compound; symmetry; system; functional; remark; result; lab value
LiSnVO4; Imma, orthorhombic; -; PBE+U; -; net magnetization 0.00 μ_B/atom; -
SnSi5; Imm2, orthorhombic; -; GFN1-xTB (tight binding); -; mean atomic volume 23.3 Å³/atom; -
CdHgAsBr; R3m, rhombohedral; -; DFT (PBEsol); doubtful: it includes the strain energy of another functional's geometry; ΔH_f -0.22 eV atom⁻¹; -
rock salt CrN; Fm-3m, cubic; -; DFT-LDA; "not the ground state; doubtful: it includes the strain energy of another functional's geometry"; ΔH_f -0.63 eV atom⁻¹; formation enthalpy -123.1 kJ/mol, or -0.6379 eV/atom (298 K)
CsBa2AsBr2; P-6m2, hexagonal; -; DFT (PBE); -; calculated band gap E_g 1.06 eV; -
Hf3ZrN2; Amm2, orthorhombic; biaxially strained by -3% in the (001) plane, cell otherwise fixed; DFT (PBE); -; "average nearest-neighbor distance ⟨d_NN⟩ 2.191 Å; shortest Hf–neighbor distance in the first coordination shell 2.166 Å; longest Hf–X distance (X = first-shell neighbor) 2.227 Å"; -
InF3; Pm-3m; -1.2% biaxial strain in the (001) plane; r2SCAN meta-GGA; -; "ΔE vs. the undeformed cell 5.146 meV atom⁻¹; direction-averaged in-plane stress σ_ip (positive for tension) -3.360 GPa"; -
Al5GaP6; P31m, trigonal; biaxial ε_∥ = +0.8%, (0001) plane; r²SCAN+D3(BJ)-ATM; -; "ΔE vs. the undeformed cell 1.686 meV atom⁻¹; direction-averaged in-plane stress σ_ip (positive for tension) 1.639 GPa"; -
CdMnSe2; C2/m, monoclinic; biaxial ε_∥ = -0.5%, (010) plane; DFT (PBEsol); -; mean atomic volume 20.7 Å³/atom; -
HfZrS4; Cmmm; -; PET-OMat-S (machine-learned potential); -; mean atomic volume 23.2 Å³/atom; -
SnGeSi14; P-42m; -4.5% uniaxial strain along [100]; DFT (PBEsol); -; "unit-cell edge length c 11.18 Å; calculated density 2.947 g/cm^3; average nearest-neighbor distance ⟨d_NN⟩ 2.363 Å; shortest Ge–neighbor distance in the first coordination shell 2.373 Å; longest Ge–X distance (X = first-shell neighbor) 2.373 Å; average transverse strain 1.425 %"; -
CdPTe3; C2/m; -2.25% uniaxial strain along [100]; HSE06@PBE; -; calculated lowest direct band-gap energy E_dir 1.080 eV; -
chalcopyrite ZnSnAs2; -; under an applied pressure of 3 GPa; PET-OMat-S (machine-learned potential); -; lowest optical phonon frequency at Γ (imaginary shown as negative) 51.13 1/cm; -
Ti2TaRh6Pt3; Pmm2; on the lattice of Ti2TaCo6Pt3; DFT-LDA; -; density of states N(E) averaged over approximately E_F ± 0.4 eV 0.453 states/eV per atom; -
Zn5S4Se; R3m, rhombohedral; -; PBE+D3; doubtful: it includes the strain energy of another functional's geometry; ΔH_f -0.82 eV atom⁻¹; -
K3NaS2O8; P-3m1; +2.4% biaxial strain in the (10-10) plane, other dimensions held; DFT (PBEsol); -; "lowest optical phonon frequency at Γ (imaginary shown as negative) 36.76 1/cm; average ε_∞ 2.319; static refractive index n(0) averaged over directions 1.523"; unstrained K3NaS2O8 (glaserite, P-3m1): refractive index 1.499 (at 589 nm, along c, 298 K)
WTa5Cr2N8; C2/m, monoclinic; ferromagnetic; r2SCAN meta-GGA; -; net magnetization 0.21 μ_B/atom; -
AgGaSeTe; I212121, orthorhombic; -; DFT (PBEsol); -; ΔH_f -0.30 eV atom⁻¹; -
GeGa2Te4; R-3m, rhombohedral; -; r²SCAN+rVV10; doubtful: it includes the strain energy of another functional's geometry; ΔH_f -0.17 eV atom⁻¹; -
Lu2GaScO6; P-6m2, hexagonal; under uniaxial strain of +1.5% in the [1-100] direction; vdW-DF2; -; average electron effective mass 0.86 m0; -
SnSiGe2O8; P-1, triclinic; -; r2SCAN meta-GGA; -; "a 4.462 Å; unit-cell parameter b 5.293 Å; unit-cell edge length c 5.294 Å; calculated density 6.061 g/cm^3; average nearest-neighbor distance ⟨d_NN⟩ 1.841 Å"; -
GaAl2N3; P3m1, trigonal; biaxial ε_∥ = -1%, (11-20) plane; HSE06@PBE; -; calculated lowest direct band-gap energy E_dir 4.432 eV; GaAl2N3 (alloy, P63mc): band gap 4.87 eV (film, optical transmittance and reflectance)
HfWCN; P3m1, trigonal; -; LAK; -; calculated band gap E_g 0.00 eV; -
PtMn; P4/mmm, tetragonal; under a pressure of 10 GPa, starting symmetry P4/mmm; MACE-MPA-0 (machine-learned potential); -; mean atomic volume 14.5 Å³/atom; PtMn (P4/mmm) at ambient pressure: volume 14.66 Å³/atom (diffraction)